Computed values

compound & symmetry & system & theory & result & measured \\
\hline
cubic SrB6 (strontium hexaboride) & No. 221 & -0.75% [110] uniaxial strain & r²SCAN & density ρ 3.454 g/cc; mean nearest-neighbor separation 1.895 Å; distance from boron to the closest atom in its first coordination shell 1.699 Å; distance from B to its farthest first-shell neighbor 1.759 Å; mean transverse strain ε_trans 0.179 % & unstrained SrB6 (Pm-3m): density = 3.39 g/cm³ \\
cubic LaMg5 & No. 216 & - & r²SCAN & density ρ 2.761 g/cc; mean nearest-neighbor separation 3.195 Å; unit-cell parameter a 8.557 Å; Mg-site bond distance averaged over the first neighbor shell 3.250 Å & - \\
V12Sn2SiGe & Fm-3 & - & r²SCAN & density ρ 6.987 g/cc; mean nearest-neighbor separation 2.393 Å; unit-cell parameter a 9.664 Å; average distance from the Sn site to its 12 nearest neighbors 2.731 Å & - \\
triclinic Mg2Ge2SbPAs2 & No. 1 & - & HSE06 & density ρ 4.058 g/cc; mean nearest-neighbor separation 2.472 Å; unit-cell parameter a 6.019 Å; unit-cell edge length b 6.028 Å; c-axis lattice parameter 11.20 Å; average distance from the Ge site to its 4 nearest neighbors 2.463 Å & - \\
monoclinic Pb5Te2I6 & No. 12 & - & r²SCAN+rVV10 & density ρ 6.704 g/cc; mean nearest-neighbor separation 3.156 Å; unit-cell parameter a 14.18 Å; unit-cell edge length b 4.561 Å; c-axis lattice parameter 15.74 Å; conventional unit-cell parameter β 92.72 degrees & - \\
HfZrMg4 & Immm & - & r²SCAN & density ρ 4.656 g/cc; mean nearest-neighbor separation 2.932 Å; unit-cell parameter a 4.976 Å; unit-cell edge length b 6.098 Å; c-axis lattice parameter 8.626 Å; average distance from the Mg site to its 3 nearest neighbors 2.874 Å & - \\
Cd3HgS4 & Pmm2 & - & HSE06 & density ρ 5.384 g/cc; mean nearest-neighbor separation 2.552 Å; unit-cell parameter a 4.175 Å; unit-cell edge length b 8.343 Å; c-axis lattice parameter 5.897 Å; average distance from the S site to its 4 nearest neighbors 2.555 Å & - \\
rhombohedral GdKS2 & No. 166 & - & PBEsol & density ρ 4.221 g/cc; mean nearest-neighbor separation 2.864 Å; unit-cell parameter a 4.041 Å; c-axis lattice parameter 21.74 Å; average distance from the K site to its 6 nearest neighbors 3.168 Å & a = 4.072, c = 21.901 Å (303 K, diffraction) \\
tetragonal AgNi & No. 123 & - & PBEsol & density ρ 10.28 g/cc; mean nearest-neighbor separation 2.657 Å; unit-cell parameter a 2.697 Å; c-axis lattice parameter 3.699 Å; average distance from the Ni site to its 12 nearest neighbors 2.670 Å & - \\
orthorhombic CTe2 (carbon ditelluride) & No. 64 & - & HSE06+D3 & density ρ 3.963 g/cc; mean nearest-neighbor separation 1.898 Å; unit-cell parameter a 7.334 Å; unit-cell edge length b 6.457 Å; c-axis lattice parameter 9.457 Å; Te-site bond distance averaged over the first neighbor shell 1.898 Å & - \\
tetragonal Au3TaSe4 & No. 111 & - & r²SCAN & density ρ 9.128 g/cc; mean nearest-neighbor separation 2.550 Å & - \\
argyrodite Li6PO5Br & - & +1.5% equibiaxial strain in (001) & HSE06 & density ρ 2.676 g/cc; mean nearest-neighbor separation 1.860 Å; distance from lithium to the closest atom in its first coordination shell 1.925 Å; distance from Li to its farthest first-shell neighbor 1.981 Å; strain component in the direction normal to (001) -1.115 % & - \\
MnCrB8 & P2/m & - & r²SCAN & density ρ 4.430 g/cc; mean nearest-neighbor separation 1.777 Å; unit-cell parameter a 4.650 Å; unit-cell edge length b 2.893 Å; c-axis lattice parameter 5.389 Å; conventional unit-cell parameter β 90.09 degrees & - \\
rhombohedral CaS2C2O6H6 & No. 148 & - & rev-vdW-DF2 & density ρ 1.649 g/cc; mean nearest-neighbor separation 1.345 Å; unit-cell parameter a 5.406 Å; c-axis lattice parameter 27.47 Å; H-site bond distance averaged over the first neighbor shell 1.097 Å & - \\
tetragonal TiNi6Bi & No. 123 & - & r²SCAN & density ρ 10.10 g/cc; mean nearest-neighbor separation 2.534 Å; unit-cell parameter a 3.693 Å; c-axis lattice parameter 7.342 Å; average distance from the Bi site to its 12 nearest neighbors 2.672 Å & - \\
PtNi3S6 & R3 & - & r²SCAN & density ρ 6.040 g/cc; mean nearest-neighbor separation 2.298 Å; unit-cell parameter a 5.869 Å; c-axis lattice parameter 15.58 Å; average distance from the S site to its 4 nearest neighbors 2.330 Å & - \\